Formula	Symmetry	Case	Functional	Remark	Result	expt.
orthorhombic SnHf3O8	Pmm2	uniaxial [100] strain of +2%, laterally clamped	GGA-PBEsol	-	CBM effective mass 0.42 m0	-
trigonal VTaC	P3m1	-	MACE-MPA-0 (machine-learned potential)	-	enthalpy of formation -0.56 eV/atom	-
cubic BaTiO3	Pm-3m	-	LDA	-	bulk modulus K 194 GPa	bulk modulus 200 GPa (cubic perovskite)
Sc2Ge2O5	P-3m1	-	rVV10	-	harmonic mean of the directional hole effective masses 1.640 m0	-
hexagonal TaC	P-6m2	in the unit cell of MoC	GGA-PBE	-	density of states within about 0.2 eV of the Fermi energy 0.699 states/eV per atom; mean magnitude of the group velocity on the Fermi surface 4.224 10⁵ m/s	-
ZrSn3S8	R-3m	+0.8% uniaxial strain along [0001]	HSE03	-	calculated smallest direct gap 1.367 eV	-
marcasite-type RuP2	-	(100)-plane biaxial strain: +3%	GW (G₀W₀@LDA)	-	calculated smallest direct gap 1.201 eV	-
hexagonal ZrHfCN	P-6m2	-	GGA-PBE	-	atomic volume 12.4 Å³/atom	-
tetragonal NiCoVSi6	I4mm	-	revTPSS	-	density of states within about 0.2 eV of the Fermi energy 0.314 states/eV per atom	-
hexagonal In2CO	P-6m2	-	MACE-MPA-0 (machine-learned potential)	-	enthalpy of formation -0.07 eV/atom	-
cubic Hf4NiCo3	Im-3m	-	GGA-PBE	-	density of states within about 0.2 eV of the Fermi energy 0.850 states/eV per atom; spin polarization P close to the Fermi level 1.25 %; maximum local spin moment 0.945 Bohr magnetons	-
orthorhombic VTiSi4	Amm2	(010)-plane biaxial strain: -1.2%	SevenNet-l3i5 (machine-learned potential)	-	atomic volume 13.7 Å³/atom	-
orthorhombic SnZrO4	Cmmm	-	GW (G₀W₀@PBE)	-	calculated smallest direct gap 3.437 eV	-
SnO	-	freestanding sheet	LDA	-	conduction band minimum below the vacuum level 2.74 eV	-
Ni	Fm-3m	-	GGA-PBE	-	density of states within about 0.2 eV of the Fermi energy 1.690 states/eV per atom; mean magnitude of the group velocity on the Fermi surface 2.742 10⁵ m/s; spin polarization P close to the Fermi level -79.94 %; maximum local spin moment 0.647 Bohr magnetons	ordered moment 0.62 μB (for Ni, neutron scattering)
2H-Au	-	(11-20)-plane biaxial strain: +1.6%	EAM (force field)	without LO-TO splitting	highest-frequency Γ mode without LO–TO splitting 117 cm⁻¹	-